DFT results

SnSb₂Te₄ (R3̄m), uniaxially strained by -1% along [11̄00] | r2SCAN+rVV10 | cell parameter a: 4.303 Å | c-axis lattice parameter: 42.32 Å | crystal density: 6.367 g/cm^3 | average distance from each atom to its closest neighbor: 3.045 Å | shortest Sn–neighbor distance in the first coordination shell: 3.121 Å | distance from tin to the furthest atom in its first coordination sphere: 3.126 Å [measured: unstrained SnSb2Te4 (R-3m): a = 4.298, c = 41.57 Å (X-ray diffraction); unstrained SnSb2Te4 (trigonal, R-3m): density 6.493 g/cm³ (calculated from lattice parameters)]
TiSiC₂ (P3m1), at 9 GPa | r2SCAN | cell parameter a: 3.203 Å | c-axis lattice parameter: 5.016 Å | crystal density: 3.724 g/cm^3 | average distance from each atom to its closest neighbor: 1.890 Å | shortest C–neighbor distance in the first coordination shell: 1.852 Å | distance from carbon to the furthest atom in its first coordination sphere: 2.084 Å
Zr₃CuAu₂Ga₃Sn₃ (P1̄), -2% isotropic strain within the (010) plane | r2SCAN | cell parameter a: 5.719 Å | lattice parameter b: 6.149 Å | c-axis lattice parameter: 7.162 Å | crystal density: 9.694 g/cm^3 | average distance from each atom to its closest neighbor: 2.836 Å | shortest Au–neighbor distance in the first coordination shell: 2.850 Å
Mg₂ZnO₃ (P4/nmm) | r2SCAN | cell parameter a: 2.987 Å | c-axis lattice parameter: 12.69 Å | crystal density: 4.754 g/cm^3 | average distance from each atom to its closest neighbor: 2.097 Å | shortest Mg–neighbor distance in the first coordination shell: 2.086 Å | distance from magnesium to the furthest atom in its first coordination sphere: 2.112 Å
ScCoFeGe2 (I-4m2) | r2SCAN | cell parameter a: 3.886 Å | c-axis lattice parameter: 9.712 Å | crystal density: 6.907 g/cm^3 | average distance from each atom to its closest neighbor: 2.426 Å | shortest Co–neighbor distance in the first coordination shell: 2.280 Å | distance from cobalt to the furthest atom in its first coordination sphere: 2.280 Å
AuCaSb (F-43m) | r2SCAN | cell parameter a: 6.767 Å | crystal density: 7.690 g/cm^3 | average distance from each atom to its closest neighbor: 2.930 Å | average nearest-neighbor distance around Sb (CN = 4): 2.930 Å
Ir₂AuZn₃ (P4/mmm) | r2SCAN | cell parameter a: 3.092 Å | c-axis lattice parameter: 8.888 Å | crystal density: 15.19 g/cm^3 | average distance from each atom to its closest neighbor: 2.607 Å | average nearest-neighbor distance around Au (CN = 14): 2.867 Å
1T-HfS₂ (P3̄m1), +1.5% isotropic strain within the (0001) plane | r2SCAN+D3(BJ) | cell parameter a: 3.674 Å | c-axis lattice parameter: 5.825 Å | crystal density: 5.916 g/cm^3 | average distance from each atom to its closest neighbor: 2.546 Å | shortest S–neighbor distance in the first coordination shell: 2.546 Å | distance from sulfur to the furthest atom in its first coordination sphere: 2.546 Å [measured: unstrained HfS2 (hexagonal, P-3m1): a = 3.64 Å, density 6.03 g/cm³ (theoretical density)]
ordered Cd₀.₆Zn₀.₄S₀.₈Se₀.₂ (R3m) | HSE06 | cell parameter a: 4.053 Å | c-axis lattice parameter: 50.30 Å | crystal density: 4.702 g/cm^3 | average distance from each atom to its closest neighbor: 2.450 Å
Ca2TaN3 (C2/c) | HSE06 | cell parameter a: 10.32 Å | lattice parameter b: 6.738 Å | c-axis lattice parameter: 5.909 Å | crystal density: 5.484 g/cm^3 | average distance from each atom to its closest neighbor: 2.101 Å | β (conventional cell): 116.6 degrees
CsCl-type CsI (Pm3̄m) | r2SCAN | cell parameter a: 4.614 Å | crystal density: 4.393 g/cm^3 | average distance from each atom to its closest neighbor: 3.996 Å | shortest Cs nearest-neighbor distance: 3.996 Å [measured: a = 4.566 Å (single crystal), density 4.51 g/cm³ (298 K, unactivated)]
zinc-blende AlP (F4̄3m), +3% isotropic strain within the (111) plane | r2SCAN | cell parameter a: 5.563 Å | crystal density: 2.239 g/cm^3 | average distance from each atom to its closest neighbor: 2.375 Å | shortest Al–neighbor distance in the first coordination shell: 2.375 Å | distance from aluminum to the furthest atom in its first coordination sphere: 2.420 Å | strain along the (111) plane normal: -1.443 % [measured: unstrained AlP (zincblende, F-43m): a = 5.47 Å (298 K), density 2.38 g/cm³]
chalcopyrite ZnSiP₂ (I4̄2d) | r2SCAN | cell parameter a: 5.377 Å | c-axis lattice parameter: 10.47 Å | crystal density: 3.411 g/cm^3 | average distance from each atom to its closest neighbor: 2.283 Å [measured: a = 5.4, c = 10.44 Å, density 3.39 g/cm³ (X-ray)]
MgV2O6 (C2/m) | HSE06 | cell parameter a: 9.934 Å | lattice parameter b: 3.494 Å | c-axis lattice parameter: 6.938 Å | crystal density: 3.098 g/cm^3 | average distance from each atom to its closest neighbor: 1.722 Å | β (conventional cell): 98.55 degrees [measured: a = 9.296, b = 3.5, c = 6.741 Å (monoclinic brannerite-type, powder XRD, on the paper's own axes)]
FeB-type MnB, +1% isotropic strain within the (100) plane | r2SCAN | cell parameter a: 5.439 Å | lattice parameter b: 2.986 Å | c-axis lattice parameter: 4.148 Å | crystal density: 6.482 g/cm^3 | average distance from each atom to its closest neighbor: 1.988 Å | shortest Mn–neighbor distance in the first coordination shell: 2.165 Å [measured: MnB (Pnma): a = 5.58, b = 2.98, c = 4.15 Å (room-temperature XRD, on the paper's own axes); unstrained MnB (Pnma): density 6.2 g/cm³ (288 K)]
Ge₂Si (P3m1) | r2SCAN | cell parameter a: 3.950 Å | c-axis lattice parameter: 9.672 Å | crystal density: 4.405 g/cm^3 | average distance from each atom to its closest neighbor: 2.407 Å
ZrO₂ (P4₂/nmc), at 10 GPa | r2SCAN | cell parameter a: 3.559 Å | c-axis lattice parameter: 5.108 Å | crystal density: 6.326 g/cm^3 | average distance from each atom to its closest neighbor: 2.074 Å | shortest O–neighbor distance in the first coordination shell: 2.074 Å | distance from oxygen to the furthest atom in its first coordination sphere: 2.074 Å [measured: ZrO2 (P42/nmc) at ambient pressure: a = 3.599, c = 5.159 Å (powder X-ray diffraction); ZrO2 (tetragonal, P42/nmc) at ambient pressure: density 6.1 g/cm³]
Cr2Mn (Cmcm), +0.8% biaxial strain in the (010) plane | r2SCAN | cell parameter a: 2.830 Å | lattice parameter b: 11.80 Å | c-axis lattice parameter: 4.008 Å | crystal density: 7.891 g/cm^3 | average distance from each atom to its closest neighbor: 2.394 Å | shortest Mn–neighbor distance in the first coordination shell: 2.417 Å
TiRh₅ (Cmmm), uniaxially strained by +1% along [001] | r2SCAN | cell parameter a: 3.789 Å | lattice parameter b: 11.46 Å | c-axis lattice parameter: 3.852 Å | crystal density: 11.16 g/cm^3 | average distance from each atom to its closest neighbor: 2.674 Å | shortest Ti–neighbor distance in the first coordination shell: 2.667 Å
AlTe (C2/m) | r2SCAN+D3(BJ) | cell parameter a: 7.094 Å | lattice parameter b: 4.101 Å | c-axis lattice parameter: 8.639 Å | crystal density: 4.085 g/cm^3 | average distance from each atom to its closest neighbor: 2.609 Å | average nearest-neighbor distance around Te (CN = 3): 2.675 Å
BaPdZn₂Sn (Imm2), at 2 GPa | r2SCAN | cell parameter a: 4.662 Å | lattice parameter b: 4.722 Å | c-axis lattice parameter: 10.30 Å | crystal density: 7.221 g/cm^3 | average distance from each atom to its closest neighbor: 2.767 Å | average of the 5 shortest interatomic distances from the Sn site: 2.700 Å
ordered In₀.₄Al₀.₆P (I4̄m2), at 2 GPa | HSE06 | cell parameter a: 3.958 Å | c-axis lattice parameter: 28.01 Å | crystal density: 3.523 g/cm^3 | average distance from each atom to its closest neighbor: 2.409 Å | shortest P–neighbor distance in the first coordination shell: 2.365 Å | distance from phosphorus to the furthest atom in its first coordination sphere: 2.511 Å
γ-Si3N4 (Fd-3m), +1.5% uniaxial strain along [111] | r2SCAN | cell parameter a: 7.764 Å | crystal density: 3.983 g/cm^3 | average distance from each atom to its closest neighbor: 1.810 Å | shortest N–neighbor distance in the first coordination shell: 1.776 Å | distance from nitrogen to the furthest atom in its first coordination sphere: 1.886 Å | avg. transverse strain εT: -0.128 % [measured: unstrained Si3N4 (γ, Fd-3m): a = 7.8 Å (powder, X-ray diffraction); unstrained Si3N4 (γ, spinel, Fd-3m): density 4.03 g/cm³]
CaLa₂Zn₃ (P4/mmm) | r2SCAN | cell parameter a: 3.734 Å | c-axis lattice parameter: 11.16 Å | crystal density: 5.487 g/cm^3 | average distance from each atom to its closest neighbor: 3.224 Å